Measurements on Mn2Sr2O5 (Pbam) find an ordered moment of 3.44 μB (for Mn, at 20 K, by neutron diffraction, on a powder). At the GGA-PBEsol level, orthorhombic Mn2Sr2O5 (space group Pbam, no. 55) (remark: not the ground state) shows a largest on-site spin moment of 3.438 Bohr magnetons.

According to r2SCAN meta-GGA, trigonal VWN2 (space group P3m1, no. 156) has an atomic volume of 11 Å^3/atom.

According to GGA-PBEsol, trigonal ordered Ge0.625Si0.375 (space group P3m1, no. 156) has an atomic volume of 22 Å^3/atom.

According to HSE06 hybrid DFT, monoclinic ordered Si0.75Ge0.25O2 (space group C2, no. 5) has a calculated minimum vertical band gap of 6.739 eV.

At the PET-OMAD-S (machine-learned potential) level, a free-standing 2D crystal of AsSbSeTe2 shows an E_form of -0.1 eV per atom.

Experiment gives SiC (P63mc) at ambient pressure a volume of 10.34 Å³/atom (diffraction). At the GFN1-xTB (tight binding) level, 2H-silicon carbide (under 5 GPa pressure) shows an atomic volume of 11 Å^3/atom.

At the GW (G₀W₀@PBE) level, rhombohedral ordered Mg0.5Zn0.5HfO3 (space group R3, no. 146) shows a calculated bandgap energy of 6.4 eV.

According to MACE-MPA-0 (machine-learned potential), wurtzite mercury telluride has a lowest Γ-point phonon frequency excluding acoustic modes (imaginary reported as negative) of 24.06 cm^-1.

At the MS2 level, trigonal ZrTaSe3Te (space group P3m1, no. 156) (same cell size and shape as TaMoSe3Te) shows a density of states N(E) averaged over approximately EF ± 0.2 eV of 0.751 states/eV per atom.

According to GGA-PBEsol, B4NP2As (space group Amm2) (at 12 GPa) has an atomic volume of 10 Å^3/atom.

According to RPBE, tetragonal Co9NbTaTi (space group P4mm, no. 99) has a density of states N(E) averaged over approximately EF ± 0.4 eV of 1.072 states/eV per atom.

According to optB88-vdW, tetragonal CdSn5O6 (space group P4mm, no. 99) has a density of states N(E) averaged over approximately EF ± 0.4 eV of 0.148 states/eV per atom.

At the GGA-PBEsol level, Cd2MgSe3 (space group P3m1) (+3% uniaxial strain along [1-100]) shows a mean transverse strain ε_trans of -1.067 %.

At the r2SCAN meta-GGA level, tetragonal ordered CdS0.5Se0.5 (space group P-4m2, no. 115) shows an atomic volume of 27 Å^3/atom.

At the GGA-PBEsol level, tetragonal Ni2AsBr (space group P-4m2, no. 115) shows an E_form of 0.0 eV per atom.

According to GLLB-SC, Ge2SiN4 (space group Cc) has an electron band mass of 0.30 mₑ.

According to HSE06@PBE, monoclinic NbSe2Br2 (space group C2/m, no. 12) (+3.6% biaxial (001) strain at constant perpendicular cell length) has a calculated bandgap energy of 1.2 eV.

According to GGA-PBEsol, monoclinic Sn2Au3Ni3 (space group Pm, no. 6) has an atomic volume of 15 Å^3/atom.

According to GGA-PBEsol, NaCl-type indium monotelluride (under 1 GPa pressure) has a density of states N(E) averaged over approximately EF ± 0.2 eV of 0.438 states/eV per atom and a mean Fermi velocity ⟨vF⟩ of 10.58 10⁵ m/s.

At the WC level, tetragonal ordered Hf0.5Zr0.5O2 (space group P-4m2, no. 115) (uniaxial [001] strain of +1%) shows an electron band mass of 0.89 mₑ.

According to vdW-DF2, monoclinic Zr2HfGeO8 (space group Cm, no. 8) has a calculated bandgap energy of 2.5 eV.

According to DFT-LDA, TaW3S8 (space group Cm) (+2% biaxial strain in the (100) plane) (remark: doubtful) has a density of states N(E) averaged over approximately EF ± 0.4 eV of 0.208 states/eV per atom.

At the GGA-PBE level, tetragonal NiNa2O2 (space group I4/mmm, no. 139) shows an E_form of -1.1 eV per atom.

At the r2SCAN meta-GGA level, TaNbAsP (space group Imm2) (-2.4% biaxial strain in the (010) plane) shows a distance from tantalum to the furthest atom in its first coordination sphere of 2.588 Å and a strain perpendicular to the (010) plane of 2.242 %.